Calculated properties

Compound  Space group  Case  Method  Remark  Result  experiment
tetragonal PbO  No. 129  on the lattice of SnO  LDA  without LO-TO splitting  highest zone-center phonon 504 cm-1  -
monoclinic Al2ZnNiZr2  No. 12  -2% biaxial strain in the (001) plane  optB88-vdW  -  density of states within about 0.2 eV of the Fermi level 0.680 states/eV per atom  -
orthorhombic NbTaO5  No. 63  at 2 GPa  PBE  -  calculated smallest direct gap 1.424 eV  -
GaAl2Sb3  P3m1  -  PET-OMat-S (machine-learned potential)  -  volume 30.2 Å³/atom  -
trigonal Mg4As2O9  No. 147  P-3 order with 25% unlike pairs  PBE  -  volume 12.4 Å³/atom  -
hexagonal GaCN2  No. 194  -  PBEsol  -  density 4.237 g/cm³; mean distance to the nearest neighbour 1.484 Å; lattice constant a 3.218 Å; lattice constant c 9.592 Å; mean distance from the Ga site to its 6 nearest neighbours 2.184 Å  -
Bi-IV  -  -  PBEsol  -  volume 30.7 Å³/atom  Bi (R-3m): volume 35.38 Å³/atom (diffraction)
CoPdNi2Ge4  Pm  -  PBEsol  -  volume 13.6 Å³/atom  -
tetragonal CdGeO2  No. 129  -  r2SCAN+rVV10  -  electron effective mass 0.57 m_e  -
CoCl2  -  freestanding sheet, +3.6% biaxial strain in its plane  LDA  without LO-TO splitting  highest zone-center phonon 244 cm-1  -
rhombohedral In3SbS3  No. 161  on the lattice of Ag3SbS3  PBE  -  calculated smallest direct gap 1.143 eV  -
rhombohedral Sc3LuO6  No. 146  -  PBEsol  -  electron effective mass 1.83 m_e  -
tetragonal CuS  No. 131  +1.5% uniaxial strain along [110]  r2SCAN  -  volume 17.8 Å³/atom  unstrained CuS (P63/mmc): volume 16.96 Å³/atom (295 K, diffraction)
ZrNCl  R-3m  at 3 GPa  PBE+D3(BJ)  -  lowest optical phonon at the zone centre (negative if imaginary) 130.9 cm⁻¹; mean electronic relative permittivity 5.919; long-wavelength refractive index (mean over directions) 2.433; birefringence (extraordinary less ordinary index) -0.404  ZrNCl (R-3m) at ambient pressure: electronic permittivity 5 (in the basal plane, optical reflectivity)
tetragonal InSc2YN4  No. 139  -  r2SCAN  -  shear modulus (Hill average) 125.7 GPa; Young's modulus (Hill average) 309.1 GPa; elastic constant C11 337.6 GPa; elastic constant C12 104.3 GPa; elastic constant C13 123.8 GPa  -
FeCoPtNi  Pmmm  -  PET-OMat-S (machine-learned potential)  -  volume 12.4 Å³/atom  -